Crystal, Symmetry, System, Method, Volume [Å³/atom], experiment
orthorhombic BaVOF₄, Fdd2, -, r2SCAN+U, 14.3, volume = 14.40 Å³/atom (diffraction)
Ca(LuₓAl₁₋ₓ)₂O₄ (x = 0.875), Pnma, random alloy, r2SCAN, 12.7, -
LuAg₂Au₂, I4/m, random alloy, r2SCAN, 18.6, -
monoclinic IrI₂Cl, C2/m, -, r2SCAN+rVV10, 29.9, -
Ti₅Ge₂.₂₅Si₀.₇₅, P6₃/mcm, random alloy, r2SCAN, 15.8, -
rhombohedral SrCaPdAl, R3m, -, r2SCAN+rVV10, 31.6, -
cubic ordered Ga₀.₈₇₅Al₀.₁₂₅P, F-43m, -, r2SCAN, 20.3, -
W0.25Cr0.75B, I41/amd, random alloy, r2SCAN, 8.9, -
AgIn(Te₁₋ₓSeₓ)₂ (x = 0.9), I-42d, random alloy, r2SCAN+rVV10, 28.1, -
triclinic CuC₄NH₃I, P-1, -, r2SCAN+rVV10, 12.6, -
rhombohedral NiRhF₆, R-3, -, r2SCAN, 11.8, -
D024 HfPd3, P63/mmc, -, r2SCAN, 15.8, volume = 15.57 Å³/atom (diffraction)